Al2NP in P3m1
functional: PET-MAD-S 1.6 (machine-learned potential)
shear modulus (VRH average): 63.43 GPa
E$_{VRH}$: 162.6 GPa
c$_{11}$: 198.9 GPa
c$_{12}$: 66.28 GPa
c$_{13}$: 87.45 GPa
c$_{33}$: 248.2 GPa

tetragonal Ta$_3$Cu$_2$ in I4/mmm
functional: EAM (force field)
shear modulus (VRH average): 42.64 GPa
E$_{VRH}$: 115.0 GPa
c$_{11}$: 146.6 GPa
c$_{12}$: 117.7 GPa
c$_{13}$: 110.5 GPa
c$_{33}$: 170.1 GPa

cubic NbRuCu$_4$ in F$\bar{4}$3m
functional: MACE-MPA-0 (machine-learned potential)
shear modulus (VRH average): 65.77 GPa
E$_{VRH}$: 177.2 GPa
c$_{11}$: 311.9 GPa
c$_{12}$: 133.2 GPa
c$_{44}$: 53.48 GPa
ν$_H$: 0.347

tetragonal Rb$_4$SeTe in P4/mmm
functional: DFT-PBEsol
shear modulus (VRH average): 6.29 GPa
E$_{VRH}$: 16.40 GPa
c$_{11}$: 21.92 GPa
c$_{12}$: 10.47 GPa
c$_{13}$: 9.16 GPa

monoclinic GeSiS$_2$Se$_2$ in C2
functional: PET-OMAD-S (machine-learned potential)
shear modulus (VRH average): 13.26 GPa
E$_{VRH}$: 32.31 GPa
ν$_H$: 0.219
isotropic aggregate V$_P$: 3.170 km s⁻¹
polycrystalline shear wave velocity: 1.902 km s⁻¹
θ$_D$^el: 216.0 K

trigonal Cs$_6$Te$_2$SeS in P3
functional: PET-MAD-S 1.6 (machine-learned potential)
shear modulus (VRH average): 6.81 GPa
E$_{VRH}$: 17.38 GPa
c$_{11}$: 21.78 GPa
c$_{12}$: 8.92 GPa
c$_{13}$: 9.26 GPa
c$_{33}$: 18.10 GPa

monoclinic Cu$_2$Ag$_3$ in C2/m
functional: MACE-MPA-0 (machine-learned potential)
shear modulus (VRH average): 21.69 GPa
E$_{VRH}$: 60.54 GPa
ν$_H$: 0.395
isotropic aggregate V$_P$: 3.630 km s⁻¹
polycrystalline shear wave velocity: 1.510 km s⁻¹
θ$_D$^el: 203.0 K

tetragonal Be$_2$GeSiP$_4$ in I$\bar{4}$
functional: MACE-MPA-0 (machine-learned potential)
shear modulus (VRH average): 53.27 GPa
E$_{VRH}$: 133.3 GPa
c$_{11}$: 134.9 GPa
c$_{12}$: 65.42 GPa
c$_{13}$: 67.41 GPa
c$_{33}$: 135.0 GPa

trigonal Al$_4$P$_2$AsSb in P3m1
functional: PET-OMat-S (machine-learned potential)
shear modulus (VRH average): 35.50 GPa
E$_{VRH}$: 90.23 GPa
c$_{11}$: 110.5 GPa
c$_{12}$: 42.05 GPa
c$_{13}$: 36.93 GPa
c$_{33}$: 139.7 GPa

orthorhombic In$_2$TlAl$_2$Sb$_5$ in Imm2
functional: DFT-PBEsol
shear modulus (VRH average): 22.44 GPa
E$_{VRH}$: 57.71 GPa
ν$_H$: 0.286
isotropic aggregate V$_P$: 3.663 km s⁻¹
polycrystalline shear wave velocity: 2.007 km s⁻¹
θ$_D$^el: 208.4 K

orthorhombic NbCu in Cmcm
functional: MACE-MPA-0 (machine-learned potential)
shear modulus (VRH average): 36.88 GPa
E$_{VRH}$: 102.6 GPa
ν$_H$: 0.391
isotropic aggregate V$_P$: 4.921 km s⁻¹
polycrystalline shear wave velocity: 2.080 km s⁻¹
θ$_D$^el: 282.4 K

Li2InAlSe3S in P1
functional: DFT-PBEsol
shear modulus (VRH average): 15.96 GPa
E$_{VRH}$: 41.95 GPa
frequency of the highest optical mode at Γ in the computed cell: 409.7 cm-1
excess enthalpy over a mechanical mixture of I$\bar{4}$ Li$_2$InAlSe$_4$ and I$\bar{4}$ Li$_2$InAlS$_4$: 1.907 meV atom⁻¹
ν$_H$: 0.315
isotropic aggregate V$_P$: 3.959 km s⁻¹

L12 ScAl3 in Pm-3m
functional: PET-OMAD-S (machine-learned potential)
shear modulus (VRH average): 62.11 GPa
E$_{VRH}$: 149.1 GPa
c$_{11}$: 158.6 GPa
c$_{12}$: 44.97 GPa
c$_{44}$: 65.94 GPa
frequency of the highest optical mode at Γ in the computed cell: 343.4 cm-1
measured: shear modulus = 68 GPa (L1_2, 298 K), Young's modulus = 164.2 GPa (polycrystal, ultrasonic pulse echo)

monoclinic BaSrIn$_4$O$_8$ in Pm
functional: MACE-MPA-0 (machine-learned potential)
shear modulus (VRH average): 39.03 GPa
E$_{VRH}$: 102.7 GPa
frequency of the highest optical mode at Γ in the computed cell: 532.6 cm-1
excess enthalpy over a mechanical mixture of P21/m BaIn$_2$O$_4$ and P21/m SrIn$_2$O$_4$: 8.572 meV atom⁻¹
ν$_H$: 0.315
isotropic aggregate V$_P$: 4.870 km s⁻¹

Zn5S4Se in R3m
functional: Stillinger-Weber (force field)
shear modulus (VRH average): 27.08 GPa
E$_{VRH}$: 73.25 GPa
c$_{11}$: 118.3 GPa
c$_{12}$: 63.19 GPa
c$_{13}$: 63.30 GPa
c$_{33}$: 129.8 GPa

tetragonal CaPbO$_2$S in P4mm
functional: MACE-MPA-0 (machine-learned potential)
shear modulus (VRH average): 26.55 GPa
E$_{VRH}$: 68.46 GPa
c$_{11}$: 94.64 GPa
c$_{12}$: 33.81 GPa
c$_{13}$: 32.61 GPa
c$_{33}$: 100.2 GPa

tetragonal Al$_6$PAs$_5$ in P$\bar{4}$m2
functional: GFN1-xTB (tight binding)
shear modulus (VRH average): 29.30 GPa
E$_{VRH}$: 76.82 GPa
c$_{11}$: 114.6 GPa
c$_{12}$: 33.59 GPa
c$_{13}$: 55.27 GPa
c$_{33}$: 92.68 GPa

tetragonal SrCuSn$_2$Si in I4mm
functional: PET-OMat-S (machine-learned potential)
shear modulus (VRH average): 19.31 GPa
E$_{VRH}$: 51.95 GPa
c$_{11}$: 70.28 GPa
c$_{12}$: 58.02 GPa
c$_{13}$: 41.19 GPa
c$_{33}$: 82.17 GPa

monoclinic SnPtTe$_4$ in P2/m
functional: PET-OMAD-S (machine-learned potential)
shear modulus (VRH average): 18.84 GPa
E$_{VRH}$: 50.96 GPa
ν$_H$: 0.353
isotropic aggregate V$_P$: 3.148 km s⁻¹
polycrystalline shear wave velocity: 1.502 km s⁻¹
θ$_D$^el: 167.0 K

monoclinic SrSnHgO$_2$Br$_2$ in Cm
functional: DFT-PBEsol
shear modulus (VRH average): 16.59 GPa
E$_{VRH}$: 43.52 GPa
ν$_H$: 0.312
isotropic aggregate V$_P$: 3.083 km s⁻¹
polycrystalline shear wave velocity: 1.612 km s⁻¹

orthorhombic Y$_2$Hf$_3$TiIr$_4$ in C222
functional: PET-OMat-S (machine-learned potential)
shear modulus (VRH average): 31.05 GPa
E$_{VRH}$: 86.58 GPa
frequency of the highest optical mode at Γ in the computed cell: 264.7 cm-1
excess enthalpy over a mechanical mixture of I4/mmm YTi$_2$Ir$_2$ and I4/mmm YHf$_2$Ir$_2$: 10.94 meV atom⁻¹
ν$_H$: 0.394
isotropic aggregate V$_P$: 3.857 km s⁻¹

Ag2FeSiS4 in Fmm2
functional: DFT (r2SCAN)
shear modulus (VRH average): 19.93 GPa
E$_{VRH}$: 54.44 GPa
frequency of the highest optical mode at Γ in the computed cell: 497.2 cm-1
largest on-site spin moment: 3.369 Bohr magnetons
ν$_H$: 0.366
isotropic aggregate V$_P$: 4.689 km s⁻¹

monoclinic K$_3$La$_2$YTe$_6$ in C2/m
functional: DFT-PBEsol
shear modulus (VRH average): 16.16 GPa
E$_{VRH}$: 40.60 GPa
frequency of the highest optical mode at Γ in the computed cell: 158.9 cm-1
excess enthalpy over a mechanical mixture of R$\bar{3}$m KLaTe$_2$ and R$\bar{3}$m KYTe$_2$: 3.981 meV atom⁻¹
ν$_H$: 0.257
isotropic aggregate V$_P$: 3.230 km s⁻¹

monoclinic Cs$_3$RbPb$_4$I$_{12}$ in Pm
functional: DFT (r2SCAN)
shear modulus (VRH average): 6.30 GPa
E$_{VRH}$: 16.24 GPa
frequency of the highest optical mode at Γ in the computed cell: 116.2 cm-1
excess enthalpy over a mechanical mixture of Pnma CsPbI$_3$ and Pnma RbPbI$_3$: -0.098 meV atom⁻¹
ν$_H$: 0.290
isotropic aggregate V$_P$: 2.039 km s⁻¹